[PBEsol] Al3SiCP2N [Pm, #6]: formation energy per atom = -0.52 eV/atom
[PBEsol] PdCu2Al3 [P4/mmm, #123], +0.8% (001) biaxial strain: V/N = 13.4 Å³ per atom
[r2SCAN] cubic LaFeO3: magnetization M = 0.85 μB/atom [observed: LaFeO3 (orthorhombic perovskite, Pnma): saturation moment per atom = 0.0088 μB (single crystal, in a saturating field, weak ferromagnetic moment of canted antiferromagnet, bulk)]
[PBEsol] Cu6SbSn [P-6m2, #187] (remark: without LO-TO splitting): maximum zone-center phonon frequency (no LO-TO splitting) = 217 1/cm
[TPSSh] VF4 [P21/c, #14], opposite spins on successive (001) layers: calculated minimum direct band gap = 2.763 eV, largest atomic spin magnetic moment = 0.959 Bohr magnetons
[HSE06] SrMg2Ag4 [I4/mmm, #139], ε_[110] = +2%, uniaxial: calculated electronic band gap = 0.00 eV
[PET-OMat-S (machine-learned potential)] VCu8 [I4/mmm]: elastic constant C44 = 76.43 GPa, Poisson's ratio (Voigt–Reuss–Hill average) = 0.358, polycrystalline P-wave velocity = 4.795 km s⁻¹, polycrystalline shear wave velocity = 2.253 km s⁻¹, Debye temperature from elastic constants = 328.4 K
[rVV10] C6H14N2Te10 [P-1, #2]: longest H bond length in the first coordination shell = 1.747 Å
[r2SCAN] alpha-WB, -0.5% (110) biaxial strain: V/N = 10.3 Å³ per atom [observed: unstrained WB (I41/amd): volume = 10.27 Å³/atom (diffraction)]
[GAM] Mo2Ru5 [R-3m, #166]: N(E) within ~0.2 eV of EF = 1.203 states/eV per atom
[GLLB-SC] Mg2BeCd3Se6 [P3m1, #156]: conduction-band effective mass = 0.18 m_0
[LDA] TiSiC2 [Pmm2, #25], using the PbSiC2 cell parameters: N(E) within ~0.2 eV of EF = 0.692 states/eV per atom
[HSEsol] NiAgAu2In2 [P3m1]: V/N = 17.1 Å³ per atom
[HSE06] Mn2CrGeS6 [R3, #146], ε_[0001] = +4.5%, uniaxial: calculated electronic band gap = 0.00 eV
[PET-OMat-S+D3(BJ) (machine-learned potential)] NaCaLuH6 [P-6], +0.8% biaxial strain in the (11-20) plane: E_strained − E_unstrained = 0.464 meV atom⁻¹, average in-plane stress (tensile positive) = 0.925 GPa
[HISS+SOC] Hf3Ti3CoSeS [P-6], +1.6% biaxial strain in the (0001) plane: N(E) within ~0.2 eV of EF = 0.384 states/eV per atom